Simulation summary

With r2SCAN, we obtain for high tridymite (SiO2) (under 6 GPa pressure) (remark: doubtful) a hole effective mass (harmonic mean over directions) of 1.438 m0. Calculations on YRe2SiC (Cmcm) (+1.5% [100] uniaxial strain) with PET-OMat-S (machine-learned potential) yield an atomic volume of 15.8 Å^3/atom. With r2SCAN+D3(BJ)-ATM, we obtain for YGa3O6 (R3) (-1% biaxial strain in the (0001) plane) a strain energy per atom of 2.839 meV atom⁻¹ and an average in-plane stress (tensile positive) of -4.381 GPa. With PBEsol, we obtain for HfSiO4 (Cmmm) (+1.5% [001] uniaxial strain) an atomic volume of 10.2 Å^3/atom. In the lab, unstrained HfSiO4 (I41/amd) shows a volume of 10.73 Å³/atom (diffraction). Calculations on AuCu2 (I4/mmm) (uniaxial ε_[110] = +1%, ε⊥ = 0) with PBEsol yield a mean nearest-neighbour distance of 2.536 angstrom, a shortest Cu nearest-neighbour distance of 2.484 angstrom and a maximum first-shell Cu–neighbour separation r_max of 3.061 angstrom. With PET-OMat-S (machine-learned potential), we obtain for InBi (F-43m) (+1% biaxial strain in the (110) plane) a strain energy per atom of 1.359 meV atom⁻¹ and an average in-plane stress (tensile positive) of 0.525 GPa. Calculations on Mo2SSe2Te (P3m1) (biaxial ε∥ = +1.5%, (0001) plane) with rev-vdW-DF2 yield a computed electronic band gap of 0.31 eV. With PBE, we obtain for MnFeNi (I4mm) (+0.75% uniaxial strain along [001]) (remark: not the ground state) a density of states within about 0.2 eV of the Fermi energy of 1.377 states/eV per atom, a mean carrier speed at the Fermi energy of 2.261 10⁵ m/s, a spin polarization near the Fermi level of 48.00 %, a largest local spin magnetic moment μ_spin of 2.252 μB, a strain energy per atom of 0.401 meV atom⁻¹ and a longitudinal stress in uniaxial tension (+) or compression (−) of 1.639 GPa. Calculations on Ge2ZrTiO6 (Fm-3m) with LAK yield a heat of formation of -2.22 eV/atom. With LDA, we obtain for Cd6SeSTe4 (P3) (-1.2% [1-100] uniaxial strain) an atomic volume of 30.3 Å^3/atom. Calculations on a sheet of CdF2 with RPBE (remark: doubtful) yield a hole effective mass (harmonic mean over directions) of 4.059 m0. With PBEsol, we obtain for SnGe3O8 (Pmmm) a computed direct band gap of 0.685 eV. With PBEsol, we obtain for Sb2AlP3 (P-6m2) (in the unit cell of Sb2GaP3) a mean nearest-neighbour distance of 2.567 angstrom and a mean distance d_avg of the 5 nearest atoms from the Al site of 2.573 angstrom. With r2SCAN, we obtain for Al2SbAs (P-4m2) (remark: without LO-TO splitting) a maximum zone-center phonon frequency (no LO-TO splitting) of 366 1/cm. With PBE, we obtain for GaSb (biaxial ε∥ = +0.75%, (110) plane) (remark: without LO-TO splitting) a maximum zone-center phonon frequency (no LO-TO splitting) of 208 1/cm. Measurements on GaSb (F-43m) find a highest zone-centre phonon of 226 cm⁻¹ (by Raman scattering, on a bulk sample). With GFN1-xTB (tight binding), we obtain for NbW7 (Cmmm) an atomic volume of 16.9 Å^3/atom. Calculations on C (P43212) with HSE06@PBE yield a computed electronic band gap of 6.24 eV. Experimentally, C (phase not stated) has a band gap of 5.5 eV (indirect). Calculations on GdRu2Al10 (Cmcm) with PBE+U yield an atomic volume of 16.5 Å^3/atom. With PBE0@PBE, we obtain for BaCaHf2O6 (P4/mmm) a computed direct band gap of 6.442 eV. With AM05, we obtain for CrSi (P213) a density of states within about 0.2 eV of the Fermi energy of 1.041 states/eV per atom and a largest local spin magnetic moment μ_spin of 0.000 μB. Calculations on Sn2Si3Ge5 (Imm2) (+3% [010] uniaxial strain) with vdW-DF-cx yield an atomic volume of 24.8 Å^3/atom. With PET-MAD-S 1.6 (machine-learned potential), we obtain for In2PSb (R3m) a heat of formation of -0.24 eV/atom. With PBEsol, we obtain for Ta2WC3 (C2/m) (under 5 GPa pressure) an atomic volume of 10.5 Å^3/atom. Calculations on HfZr3Se8 (Pm) with HSE06@PBE yield a computed direct band gap of 1.458 eV.